{"compound": "CsZnSb(SO4)3", "space_group": "P63, hexagonal", "method": "DFT-r2SCAN", "calculated band gap E_g [eV]": 4.50}
{"compound": "SrCu2P4", "space_group": "I4/mmm", "method": "DFT-PBE", "calculated band gap E_g [eV]": 0.00}
{"compound": "LiCaP", "space_group": "Pnma", "system": "start: r²SCAN", "method": "GW (G₀W₀@r²SCAN)", "calculated band gap E_g [eV]": 2.53}
{"compound": "nitratine (sodium nitrate)", "space_group": "R-3c, rhombohedral", "method": "DFT-HSE06", "calculated band gap E_g [eV]": 5.17}
{"compound": "CaHSeI", "space_group": "Ima2, orthorhombic", "method": "DD-RSH-CAM with spin-orbit coupling", "calculated band gap E_g [eV]": 5.13}
{"compound": "zinc phosphorus triselenide (Zn2P2Se6)", "space_group": "P-1, triclinic", "method": "vdW-DF3-opt2", "calculated band gap E_g [eV]": 1.39}
{"compound": "RbCr3As3", "space_group": "P21/m, monoclinic", "system": "no spin", "method": "DFT-r2SCAN", "calculated band gap E_g [eV]": 0.00}
{"compound": "TlAsS2", "space_group": "Cc, monoclinic", "method": "r²SCAN+rVV10", "calculated band gap E_g [eV]": 1.45, "observed": "TlAsS2 (lorandite, P21/c): band gap = 1.8 eV"}
{"compound": "lithium cesium molybdate (CsLiMoO4)", "space_group": "R3, rhombohedral", "method": "DD-r²SCANH with spin-orbit coupling", "calculated band gap E_g [eV]": 8.39, "observed": "CsLiMoO4 (F-43m): optical gap = 4.2 eV (single crystal, optical absorption edge)"}
{"compound": "LiBiS2", "space_group": "I41/amd, tetragonal", "method": "DFT-r2SCAN", "calculated band gap E_g [eV]": 0.95}
{"compound": "NbSCl", "space_group": "P63mc", "method": "r²SCAN+rVV10", "calculated band gap E_g [eV]": 0.85}
{"compound": "lithium metaphosphate (LiPO3)", "space_group": "Pna21, orthorhombic", "method": "r²SCAN+rVV10", "calculated band gap E_g [eV]": 6.38}
{"compound": "NaSrAlWO6", "space_group": "F-43m", "method": "r²SCAN+rVV10", "calculated band gap E_g [eV]": 2.98}
{"compound": "zinc-blende silver(I) iodide", "method": "an optimally tuned hybrid with spin-orbit coupling", "calculated band gap E_g [eV]": 3.07, "observed": "band gap = 2.8 eV (zincblende)"}
{"compound": "CaAs2O6", "space_group": "P-31m", "method": "DFT-HSE06", "calculated band gap E_g [eV]": 5.78}
{"compound": "Ag2Te", "space_group": "C2/c", "system": "no spin", "method": "DFT-HSE06", "calculated band gap E_g [eV]": 1.37, "observed": "Ag2Te (P21/c): band gap = 0.06 eV (bulk)"}